Simulation summary

crystal, space group, case, method, average volume per atom [Å^3/atom], lab value
CoNiSi2, Pmc21, -, GGA-PBEsol, 11.6, -
NiO, R-3m, +2.4% biaxial strain in the (11-20) plane, MACE-MPA-0 (machine-learned potential), 9.9, unstrained NiO (Fm-3m): volume 9.08 Å³/atom (diffraction)
CuAl2, "I4/mmm, No. 139", -, PET-OMat-S (machine-learned potential), 14.5, CuAl2 (I4/mcm): volume 14.96 Å³/atom (diffraction)
IrAl3, "R-3m, No. 166", -, GGA-PBEsol, 15.1, -